{"compound": "Al6P4SbAs", "space_group": "Cm", "system": "(010) surface, 17.9 Å film", "method": "PBEsol", "electron affinity (EA) [eV]": 4.6}
{"compound": "orthorhombic tungsten semicarbide", "method": "r2SCAN", "density of states within about 0.4 eV of the Fermi energy [states/eV per atom]": 0.450}
{"compound": "hexagonal MoNiP", "space_group": "P-62m", "system": "neutral P-on-Mo antisite defect, supercell size: 27 atoms, reference: pure elements", "method": "revPBE", "remark": "doubtful: it includes the strain energy of another functional's geometry", "defect formation energy [eV]": 2.4}
{"compound": "ordered BiBr0.5I2.5", "system": "2D form", "method": "PBEsol", "remark": "doubtful", "electron affinity (EA) [eV]": 4.0}
{"compound": "rhombohedral GeBi2Te4", "space_group": "R3m", "system": "2D form, 1-layer", "method": "rVV10", "remark": "doubtful", "ionization energy [eV]": 5.4}
{"compound": "(11-20) trigonal BaAg2S2 surface", "space_group": "P-3m1", "system": "film thickness 6.6 Å", "method": "PBE", "electron affinity (EA) [eV]": 2.9}
{"compound": "trigonal ordered Sn0.0625Ge0.9375", "space_group": "P3m1", "system": "neutral Ge vacancy (site 3 of 15), supercell of 48 atoms, under tin-rich conditions", "method": "PBEsol", "defect formation energy [eV]": 2.2}
{"compound": "(11-20) hexagonal Na6SbBi surface", "space_group": "P-6m2", "system": "film thickness 13.4 Å", "method": "PBEsol", "electron affinity (EA) [eV]": 3.5}
{"compound": "CuO", "space_group": "P42/mmc", "system": "(101) surface, 15.1 Å film", "method": "LDA", "calculated VBM–CBM gap [eV]": 0.0}
{"compound": "trigonal Ba3Zr2SnO9", "space_group": "P-3m1", "method": "MACE-MPA-0 (machine-learned potential)", "cell volume per atom [Å^3/atom]": 15}
{"compound": "CuBiOTe", "space_group": "P4/nmm", "system": "neutral O vacancy, 32-atom cell, from the pure elements", "method": "PBE", "defect formation energy [eV]": 3.0}
{"compound": "cubic PtPdSi", "space_group": "F-43m", "system": "Cu replacing Pd, 1 in every 8 substituted", "method": "PBE", "density of states within about 0.4 eV of the Fermi energy [states/eV per atom]": 0.407}
{"compound": "Ag6InSn", "space_group": "P4/mmm", "method": "PBE", "remark": "doubtful", "density of states within about 0.4 eV of the Fermi energy [states/eV per atom]": 0.254}
{"compound": "GaP (gallium(III) phosphide)", "system": "(110) face, film thickness 11.5 Å", "method": "PBE+D4", "remark": "doubtful: it includes the strain energy of another functional's geometry", "surface formation energy [J/m2]": 1.1, "lab value": "surface energy = 1.9 J/m² (zinc-blende, (110) face)"}
{"compound": "NaCl-type gallium(II) telluride", "method": "PBEsol", "density of states within about 0.4 eV of the Fermi energy [states/eV per atom]": 0.372}
{"compound": "spinel Ge2SiN4", "system": "neutral Si-on-Ge antisite defect, 28-atom supercell", "method": "HSE06@PBE", "calculated largest gap near E_F [eV]": 2.876, "calculated E_LUMO − E_HOMO [eV]": 2.876}
{"compound": "(010) orthorhombic ordered Hf0.5Zr0.5O2 surface", "space_group": "Pmmn", "system": "film thickness 7.2 Å", "method": "PBE", "calculated VBM–CBM gap [eV]": 3.6}
{"compound": "Fe2SSe", "space_group": "P4mm", "system": "sheet, 3 layers", "method": "rev-vdW-DF2", "remark": "doubtful", "cleavage energy [J/m2]": 0.4}
{"compound": "CdHg2S3", "space_group": "P3m1", "system": "(11-20) surface, 8.3 Å film", "method": "PBE", "electron affinity (EA) [eV]": 4.6}
{"compound": "orthorhombic Cu4MnCdSn2S8", "space_group": "Amm2", "method": "LDA", "E_form [eV atom⁻¹]": -0.5}
{"compound": "CdCl2-type manganese dichloride", "system": "2D form, 3-layer-thick film", "method": "r2SCAN", "remark": "not the ground state", "net magnetic moment μ [μB per atom]": 1.7}
{"compound": "trigonal ZrWS3Se", "space_group": "P3m1", "system": "neutral W vacancy, 24-atom supercell", "method": "TPSS", "density of states within about 0.4 eV of the Fermi energy [states/eV per atom]": 0.536}
{"compound": "kawazulite (Bi2Te2Se)", "method": "PBE+D3(BJ)", "remark": "doubtful: the gap is so narrow that the bands may be crossed or inverted", "calculated VBM–CBM gap [eV]": 0.0, "lab value": "band gap = 0.3 eV (kawazulite, rhombohedral tetradymite-type, single crystal, 295 K, infrared reflectance with Kramers-Kronig analysis)"}
{"compound": "(11-20) rhombohedral KInS2 surface", "space_group": "R-3m", "system": "film thickness 5.9 Å", "method": "PBE", "surface formation energy [J/m2]": 0.3}